First-principles data

At the r²SCAN+D3(BJ) level, half-Heusler NaZnSb in F-43m shows an enthalpy of formation of -0.4 eV per atom.

According to PET-OMat-S (machine-learned potential), Br5 Hf1 I1 Rb2 in I4mm (shear strain of +2.25% between the [110] and [001] directions) (remark: doubtful: this method may have relaxed the cell to another structure than the given one) has an elastic strain energy of -2.106 meV atom⁻¹ and a shearing stress (τ) of 0.057 GPa.

At the DFT (PBEsol) level, In1 La1 Se2 in Amm2 shows an enthalpy of formation of -1.4 eV per atom.

According to DFT (PBEsol), Fe1 Ga6 Ru1 in Pmn2_1 has an aggregate shear-wave velocity VS of 3.095 km/s and a θD from elastic constants of 403.1 K.

At the SCAN level, YZr2Ni in P4mm shows an electronic DOS in a window of about ±0.2 eV centered on the Fermi energy of 0.836 states/eV per atom and an avg. Fermi velocity vF of 3.157 10⁵ m/s.

According to DFT (PBEsol), Mg2 S3 Te3 Zn4 in P3m1 (remark: without LO-TO splitting) has a top zone-centre optical mode of 379 cm^-1.

According to HSE06 hybrid DFT, Al1 In1 S2 in C2/m has an enthalpy of formation of -0.9 eV per atom.

According to PET-OMAD-S (machine-learned potential), SrF2 in Pnma has a bulk modulus B0 of 68 GPa. Experiment gives it a bulk modulus of 74 GPa (powder, diamond-anvil X-ray diffraction).